Computed values

Task: estimate the HSE06 result for La2PdZnAs2O2 (P-4m2).
Answer: average volume per atom 18.8 Å3/atom

Task: estimate the LDA result for cassiterite (O2Sn).
Answer: average volume per atom 11.9 Å3/atom
In experiments on it, the volume is 11.91 Å³/atom (diffraction).

Q: What does rVV10 give for MoReS3Te (P3m1) (at 6 GPa)?
A: The average volume per atom is 18.3 Å3/atom.

Q: What does LDA give for HfSSe (P3m1) (at 1 GPa)?
A: The average volume per atom is 21.4 Å3/atom.

Task: estimate the r2SCAN+SOC result for CuInSe2 (P3m1).
Answer: average volume per atom 24.6 Å3/atom
Experiment gives CuInSe2 (I-42d) a volume of 24.29 Å³/atom (diffraction).

Q: What does r2SCAN+rVV10 give for CuNiSc (Cmcm)?
A: The average volume per atom is 14.4 Å3/atom.

Task: estimate the PET-OMat-S+D3(BJ) (machine-learned potential) result for Cl4Pb (I-42m) (at 3 GPa).
Answer: average volume per atom 25.8 Å3/atom
As measured, Cl4Pb (C2/c) at ambient pressure has a volume of 30.40 Å³/atom (150 K, diffraction).

Task: estimate the r2SCAN+SOC result for AlNb2 (Fmmm).
Answer: average volume per atom 17.3 Å3/atom

Q: What does PBEsol give for TiSe (P4/mmm)?
A: The average volume per atom is 15.7 Å3/atom.
Experimentally, TiSe (P63/mmc) has a volume of 17.06 Å³/atom (diffraction).

Q: What does PBEsol give for KLiO4S (F-43m)?
A: The average volume per atom is 16.0 Å3/atom.
In experiments on KLiO4S (P63), the volume is 14.12 Å³/atom (diffraction).

Task: estimate the WC result for ordered Si0.5Sn0.5 (Pmma).
Answer: average volume per atom 27.2 Å3/atom

Task: estimate the HSE06 result for Br2Cl4Cs2Hf (I4/mmm).
Answer: average volume per atom 35.5 Å3/atom